First-principles data

Compound  Space group  Case  measured  Method  Remark  Volume [Å³ per atom]
orthorhombic ordered Mg0.5Zn0.5O  Ima2, no. 46  -  -  rigid-ion Morse (force field)  -  11.9
trigonal GaBBi2  P3m1, no. 156  -  -  PET-MAD-S 1.6 (machine-learned potential)  -  26.2
trigonal Bi2SbS3  P-3m1, no. 164  at p = 1 GPa  -  GGA-PBE  -  24.7
KLaSn2O6  P4/mmm  at 10 GPa  -  WC  -  12.6
SnGe2O6  P1  P1 order with 67% unlike pairs  -  optB88-vdW  -  14.5
trigonal ordered Ga0.5Al0.5N  P3m1, no. 156  +1% isotropic strain within the (0001) plane  -  GGA-PBE  -  11.4
orthorhombic Te3MoO12  Cmmm, no. 65  -  -  PET-OMat-S (machine-learned potential)  -  13.9
monoclinic SbVBr8  P2, no. 3  -  -  DFT-LDA  -  28.3
A15 V3Pb  Pm-3n  +1.6% uniaxial strain along [111]  unstrained V3Pb (Pm-3n): volume 15.04 Å³/atom (diffraction)  SevenNet-0 (machine-learned potential)  -  15.9
hexagonal SbTaBi2I2  P-6m2, no. 187  -  -  optB88-vdW  -  30.8
trigonal Al3SbAs2  P3m1, no. 156  -  -  PBE+D2  -  24.5
monoclinic Ga4GeSe8  C2/m, no. 12  -  -  PBE+D3(BJ)  -  25.2
tetragonal RbMoRuAs2  I-4m2, no. 119  uniaxial strain ε = +0.8% along [110]  -  GGA-PBE  -  23.5
rhombohedral ThGa  R-3m, no. 166  -  ThGa (Pnma): volume 25.58 Å³/atom (diffraction)  PET-OMat-S (machine-learned potential)  doubtful: it relaxed to a cell whose proportions differ from the given one's by over 8%  28.1
tetragonal YSc2N3  I4/mmm, no. 139  +0.8% isotropic strain within the (001) plane  -  PET-OMat-S (machine-learned potential)  -  12.8
trigonal SrLa2Sn3O9  P-3m1, no. 164  -  -  GGA-PBEsol  -  14.4